Computed values

K4Y5Bi4Se2 (space group P-3m1, no. 164), spin-paired calculation by r²SCAN+rVV10 → mean atomic volume 38.1 Å³ per atom
CaZn3Al2 (space group P6/mmm, no. 191) by r2SCAN → mean atomic volume 17.9 Å³ per atom
La2RuAl3 (space group P63/mmc, no. 194) by r2SCAN → mean atomic volume 21.2 Å³ per atom
B2 HfRu (space group Pm-3m, no. 221) by r2SCAN → mean atomic volume 16.9 Å³ per atom; vs experiment: volume = 16.90 Å³/atom (diffraction)
MgNiSiO4 (space group P4122) by r²SCAN+U → mean atomic volume 9.3 Å³ per atom
CeRh3B (space group Pm-3m) by r2SCAN → mean atomic volume 14.9 Å³ per atom; vs experiment: volume = 14.56 Å³/atom (diffraction)
Co5B2As (space group I4/mcm, no. 140) by r2SCAN → mean atomic volume 9.7 Å³ per atom
YSc7O12 (space group C2/c, no. 15) by HSE06 → mean atomic volume 12.2 Å³ per atom
MnAs2 (space group Pnnm, no. 58) by r2SCAN → mean atomic volume 18.5 Å³ per atom
Lu2HfS5 (space group C2/m, no. 12) by r²SCAN+D4 → mean atomic volume 23.5 Å³ per atom
Cu16Zn8ThGe7S32 (space group Cm, no. 8) by B3LYP → mean atomic volume 20.2 Å³ per atom
Ti7TaN8 (space group Fm-3m) by r2SCAN → mean atomic volume 9.6 Å³ per atom
CsRb2Ag3Sb2 (space group R-3m, no. 166) by r²SCAN+rVV10 → mean atomic volume 33.7 Å³ per atom
LiY7Ni7SiF40 (space group P1, no. 1) by r²SCAN+U → mean atomic volume 14.0 Å³ per atom
BaSc2OsGe (space group P4/nmm, no. 129) by r2SCAN → mean atomic volume 24.3 Å³ per atom
Cs3MgI5 (space group I4/mcm, no. 140) by r²SCAN+rVV10 → mean atomic volume 46.6 Å³ per atom